Simulation summary

Ba2CaOsO6 (space group I4/m)
functional: r2SCAN
remark: not the ground state
formation energy: -2.53 eV/atom

ordered YAgSe0.75S0.25Te (space group Pm)
functional: SG4
remark: doubtful: it includes the strain energy of another functional's geometry
formation energy: -1.04 eV/atom

K2HgSe2 (space group C2/m)
functional: r2SCAN
formation energy: -1.00 eV/atom

Ag4NpO5 (space group I4/m)
functional: r2SCAN
formation energy: -1.21 eV/atom

Mg4PdHg2 (space group R-3m)
functional: MACE-MPA-0 (machine-learned potential)
formation energy: -0.33 eV/atom

Ca4SnSiO8 (space group Cmmm)
functional: r2SCAN
formation energy: -2.91 eV/atom

Pr2Co3Ga9 (space group Cmcm)
functional: PBE
formation energy: -0.45 eV/atom

ordered AgSn1.5Ge0.5As3 (space group P1)
functional: HSE06
formation energy: -0.03 eV/atom

LaRuPb (space group P4/nmm)
functional: MS0
remark: doubtful: it includes the strain energy of another functional's geometry
formation energy: -0.38 eV/atom

Ti5Fe4Au (space group P4/mmm)
functional: HSE06
remark: doubtful: it includes the strain energy of another functional's geometry
formation energy: -0.03 eV/atom

CaMnO3 (space group Pm-3m)
functional: SCAN+rVV10
remark: not the ground state
formation energy: -2.71 eV/atom
expt.: CaMnO3 (Pnma): formation enthalpy = -1238 kJ/mol (powder)

NbTiW4CN5 (space group Pm)
functional: r²SCAN-L
remark: doubtful: it includes the strain energy of another functional's geometry
formation energy: -0.74 eV/atom

Ga5Al2P4Sb3 (space group R3m)
functional: MACE-MPA-0 (machine-learned potential)
formation energy: -0.25 eV/atom

PbCd4S3Se2 (space group C2/m)
functional: PET-OMat-S (machine-learned potential)
formation energy: -0.50 eV/atom

LiTcO4 (space group Cmcm)
functional: PBEsol
remark: doubtful: two programs disagree under PBEsol
formation energy: -1.76 eV/atom

Fe2AgS4 (space group Fd-3m)
functional: TM
remark: not the ground state; doubtful: it includes the strain energy of another functional's geometry
formation energy: -0.31 eV/atom

ordered HgS0.5Se0.5 (space group P3m1)
functional: PET-MAD-S 1.6 (machine-learned potential)
formation energy: -0.23 eV/atom

Sr2Au6In (space group Fm-3m)
functional: vdW-DF-cx
remark: doubtful: it includes the strain energy of another functional's geometry
formation energy: -0.49 eV/atom

K3Tl2AuO2Te (space group P-4m2)
functional: r2SCAN
formation energy: -0.89 eV/atom

Ti4AlPbC2 (space group P-6m2)
functional: r2SCAN
formation energy: -0.76 eV/atom

Sr2AgTl (space group P2_1/m)
functional: LDA
remark: doubtful: it includes the strain energy of another functional's geometry
formation energy: -0.32 eV/atom

PtCo3Al4 (space group P4/mmm)
functional: optB88-vdW
formation energy: -0.69 eV/atom

Nb6AgPd3 (space group Amm2)
functional: r²SCAN-L
remark: doubtful: it includes the strain energy of another functional's geometry
formation energy: -0.15 eV/atom

Ta2Si2CGe3 (space group Cmm2)
functional: PET-MAD-S 1.6 (machine-learned potential)
formation energy: 0.31 eV/atom

BiNi8CuSn2 (space group P3m1)
functional: HSE06
remark: doubtful: it includes the strain energy of another functional's geometry
formation energy: -0.03 eV/atom

Mo2ZnC (space group R-3m)
functional: RPA@r²SCAN
formation energy: 0.04 eV/atom

Pb2CuO2ClBr (space group I4mm)
functional: rSCAN
remark: doubtful: it includes the strain energy of another functional's geometry
formation energy: -1.15 eV/atom

Pb2SO (space group Pmma)
functional: SCAN
remark: doubtful: it includes the strain energy of another functional's geometry
formation energy: -0.70 eV/atom

ThSi2-type YSi2 (space group I4_1/amd)
functional: r²SCAN+D3(BJ)
formation energy: -0.62 eV/atom

YGa2 (space group Cmcm)
functional: MACE-MPA-0 (machine-learned potential)
remark: doubtful: it relaxed to a cell whose proportions differ from the given one's by over 8%
formation energy: -0.45 eV/atom
expt.: YGa2 (P6/mmm): formation enthalpy = -204 kJ/mol, or -0.706 eV per atom (give or take 0.024, by direct synthesis calorimetry)

V2CrTe6 (space group C2/m)
functional: SevenNet-l3i5 (machine-learned potential)
remark: doubtful: it includes the strain energy of another functional's geometry
formation energy: -0.27 eV/atom

ordered AlP0.5As0.5 (space group P4/mmm)
functional: vdW-DF3-opt2
formation energy: -0.33 eV/atom